trigonal K2GeF6; r2SCAN meta-GGA (remark: without LO-TO splitting); highest zone-center phonon frequency: 611 cm-1; vs lab value: highest zone-centre phonon = 630 cm⁻¹ (powder, Raman)
Pr2MgNi2 (space group P4/mbm); r2SCAN meta-GGA (remark: without LO-TO splitting); highest zone-center phonon frequency: 217 cm-1
Cd2ZrF8·6H2O (space group C2/c); r2SCAN+rVV10 (remark: without LO-TO splitting); highest zone-center phonon frequency: 3478 cm-1
Ba2LaPaO6 (space group P2_1/c); r2SCAN meta-GGA (remark: without LO-TO splitting); highest zone-center phonon frequency: 698 cm-1
HgZnO2 (space group R-3m); r2SCAN meta-GGA (remark: without LO-TO splitting); highest zone-center phonon frequency: 658 cm-1
L21 Ru2TiSi; r2SCAN meta-GGA (remark: without LO-TO splitting); highest zone-center phonon frequency: 302 cm-1
CsGaS2-mC16; r2SCAN+rVV10 (remark: without LO-TO splitting); highest zone-center phonon frequency: 393 cm-1
Y2Ti2O7 (space group Cmc2_1); r2SCAN meta-GGA (remark: without LO-TO splitting); highest zone-center phonon frequency: 888 cm-1
α-CdP2; r2SCAN meta-GGA (remark: without LO-TO splitting); highest zone-center phonon frequency: 464 cm-1; vs lab value: CdP2 (P43212): highest zone-centre phonon = 465.7 cm⁻¹ (single crystal, infrared reflectance)
BaPtH4 (space group Immm); r2SCAN meta-GGA (remark: without LO-TO splitting); highest zone-center phonon frequency: 2126 cm-1
Cu2InAlSe2S2 (space group P1); r2SCAN meta-GGA (remark: without LO-TO splitting); highest zone-center phonon frequency: 419 cm-1
InAl3P4 (space group P-43m); r2SCAN meta-GGA (remark: without LO-TO splitting); highest zone-center phonon frequency: 426 cm-1
Hg3(AsO4)Br (space group P213); r2SCAN meta-GGA (remark: without LO-TO splitting); highest zone-center phonon frequency: 803 cm-1
CuInHfS4 (space group Imma); r2SCAN meta-GGA (remark: without LO-TO splitting); highest zone-center phonon frequency: 369 cm-1
Ag2Cu2TiS4 (space group I-42m); r2SCAN meta-GGA (remark: without LO-TO splitting); highest zone-center phonon frequency: 426 cm-1
K2Mn(SO4)2·2H2O (space group P-1); r2SCAN+U (remark: without LO-TO splitting); highest zone-center phonon frequency: 3610 cm-1
Ag2Zn(CO3)2 (space group R-3); r2SCAN meta-GGA (remark: without LO-TO splitting); highest zone-center phonon frequency: 1375 cm-1
Na2PtH6 (space group Fm-3m); r2SCAN meta-GGA (remark: without LO-TO splitting); highest zone-center phonon frequency: 2169 cm-1
Ca3Cr2Si3O12 (space group Ia-3d); r2SCAN+U (remark: without LO-TO splitting); highest zone-center phonon frequency: 1002 cm-1
Mg4P6N12Te (space group I-43m); r2SCAN meta-GGA (remark: without LO-TO splitting); highest zone-center phonon frequency: 1177 cm-1
Li2(OH)I (space group Pnma); r2SCAN meta-GGA (remark: without LO-TO splitting); highest zone-center phonon frequency: 3691 cm-1
La2Mo2O9 (space group P1); r2SCAN meta-GGA (remark: without LO-TO splitting); highest zone-center phonon frequency: 953 cm-1
Fe2ZrO5 (space group Cmcm); r2SCAN+U (remark: without LO-TO splitting); highest zone-center phonon frequency: 755 cm-1
Mg3NiO4 (space group Pm-3m); r2SCAN+U (remark: without LO-TO splitting); highest zone-center phonon frequency: 537 cm-1